DFT results

PbSnSeTe (space group R3m), P = 3 GPa / PBEsol / (V − V0)/V0 -5.248 %
ordered Ge0.5Si0.5N (space group R3m) / MACE-MPA-0+D3(BJ) (machine-learned potential) / atomic volume 13.0 A^3/atom
ordered Cd0.6Hg0.4S0.4Te0.6 (space group Cm), +3% (001) biaxial strain / PET-OMat-S (machine-learned potential) / atomic volume 32.8 A^3/atom
MgGeTi2O6 (space group R3), +3% (11-20) biaxial strain / HSE06 / theoretical smallest direct gap 3.076 eV
Ge3CoAs3 (space group P21) / PBE / net spin moment 0.00 μB/atom
SnSi7C8 (space group R3m) / GFN1-xTB (tight binding) / theoretical band-gap energy 1.76 eV
CsCl-type IrGa (space group Pm-3m), keeping the IrAl lattice / SevenNet-0 (machine-learned potential) (remark: without LO-TO splitting) / highest Γ-point phonon frequency 135 cm⁻¹
inverse spinel cadmium indate (space group Imma), +0.75% (001) biaxial strain / MACE-MPA-0 (machine-learned potential) / atomic volume 14.5 A^3/atom; vs measured: unstrained CdIn2O4 (Fd-3m): volume = 13.75 Å³/atom (diffraction)
CdSnZn2O4 (space group C2/m), keeping the MgSnZn2O4 lattice / PBE / theoretical band-gap energy 0.78 eV
VReS2Te2 (space group P-6m2), +0.75% (0001) biaxial strain / PBE+D3(BJ) / out-of-plane strain normal to (0001) -0.377 %
MnBr2 (manganese(II) bromide) (space group C2/m) / rev-vdW-DF2 / a 6.626 angstrom / cell length b 3.822 angstrom / lattice parameter c 6.208 angstrom / ρ_calc 4.536 g/cc / average distance from each atom to its closest neighbor 2.673 angstrom / conventional unit-cell parameter β 90.23 °; vs measured: MnBr2 (P-3m1): density = 4.385 g/cm³ (298 K, specific gravity 25/4 C)
Al2SeS (space group P-6m2) / PBE+D3(BJ) (remark: doubtful) / lattice parameter c 16.04 angstrom